WSnS4 (space group P-6m2, No. 187) / r2SCAN+rVV10 / volume 20 Å³/atom
ordered ZnS0.5Se0.5 (space group P3m1, No. 156), [11-20] axis strained uniaxially by -1.5% / PBE / volume 22 Å³/atom
ordered Mg0.5Cd0.25Zn0.25O (space group P4mm, No. 99), [110] axis strained uniaxially by +1.6% / PW91 / volume 11 Å³/atom
Mo3C (space group Pnma, No. 62) / PET-OMat-S (machine-learned potential) / volume 13 Å³/atom
LaSbSc2O6 (space group R32, No. 155), at p = 4 GPa / PBEsol / volume 13 Å³/atom
Zn2La (space group Imma, No. 74) / PBEsol / volume 21 Å³/atom [measured: volume 23.00 Å³/atom (diffraction)]
NiPtSi2 (space group P4mm, No. 99) / r2SCAN+rVV10 / volume 13 Å³/atom
TiSi (space group Cmmm, No. 65), +1% equibiaxial strain in (010) / PBEsol / volume 14 Å³/atom